Task: estimate the DFT (r2SCAN) result for Nb4B3C2 (Cmcm).
Answer: density ρ 7.42 g/cm3, energy above the convex hull of competing phases -21 meV atom⁻¹, cohesive energy (E_coh) 7.38 eV atom⁻¹ and DOS at the Fermi level 0.182 per eV per atom

When Li2GeO3 (Cmc21) is measured, the optical gap is 6.0 eV and the density is 3.5 g/cm³ (single crystal, 293 K, ultrasonic velocity).
Task: estimate the r2SCAN0 result for Li2GeO3 (Cmc21).
Answer: calculated E_g (direct) 7.07 eV, density ρ 3.59 g/cm3 and energy above the convex hull of competing phases 8 meV atom⁻¹

Experimentally, LaScO3 (Pnma) has a density of 5.786 g/cm³ (perovskite, from unit-cell volume).
Task: estimate the r2SCAN+U result for orthorhombic lanthanum scandate.
Answer: density ρ 5.78 g/cm3

Task: estimate the DFT (r2SCAN) result for UPt (Cmcm).
Answer: density ρ 15.70 g/cm3, cohesive energy (E_coh) 6.42 eV atom⁻¹ and DOS at the Fermi level 1.176 per eV per atom

Experimentally, Ag2Te (monoclinic beta-Ag2Te, P21/c) has a bulk modulus of 66.48 GPa (powder, 300 K, high-pressure XRD).
Task: estimate the r2SCAN+rVV10 result for beta-Ag2Te (P21/c) (no spin).
Answer: incompressibility 51 GPa

Task: estimate the DFT (r2SCAN) result for TlInO2Cl2 (Pmm2).
Answer: mean atomic volume 21 Å3/atom

Task: estimate the DFT-PBE result for KOs2O6 (P4/mmm).
Answer: enthalpy of formation -1.1 eV atom⁻¹

Q: What does DFT (r2SCAN) give for Mn5F12 (C2/m)?
A: The maximum local moment m_max is 4.15 μ_B, the μ_0M_s is 0.00 T and the energy of the lowest non-ferromagnetic order relative to the ferromagnetic state is -2 meV per magnetic atom.

Q: What does r2SCAN+U+rVV10 give for Cs2CoO3 (Cmcm)?
A: The calculated E_g (direct) is 1.78 eV.

Q: What does DD-r2SCANH with spin-orbit coupling give for 9R perovskite barium metasilicate?
A: The DD-r²SCANH direct–fundamental gap difference E_g,dir − E_g is 0.27 eV.

Measurements on AgIO3 (Pca21) find a volume of 15.94 Å³/atom (diffraction).
Task: estimate the DFT-PBEsol result for silver iodate (C2).
Answer: mean atomic volume 17 Å3/atom

Task: estimate the r2SCAN+rVV10 result for tantalum monochloride (P6_3/m).
Answer: enthalpy of formation -0.5 eV atom⁻¹

Task: estimate the DFT (r2SCAN) result for ScMgB (P-3m1).
Answer: maximum local moment m_max 0.50 μ_B, μ_0M_s 0.05 T, unsigned degree of spin polarisation at E_F 9 % and energy of the lowest non-ferromagnetic order relative to the ferromagnetic state 3 meV per magnetic atom

Q: What does DFT (r2SCAN) give for CuPt-ordered Ga2AsP?
A: The enthalpy of formation is -0.5 eV atom⁻¹.

Task: estimate the r2SCAN+U result for Sr2Fe2O5 (Ima2).
Answer: current spin polarization along the optimal direction 0.0 %, maximum altermagnetic spin splitting 0.00 eV, average altermagnetic spin splitting 0.000 eV and energy of the lowest non-altermagnetic order relative to the lowest altermagnetic order -31.6 meV per magnetic atom

Task: estimate the DFT-PBE result for VReB3 (Cmcm).
Answer: magnetic moment per atom 0.0 μ_B/atom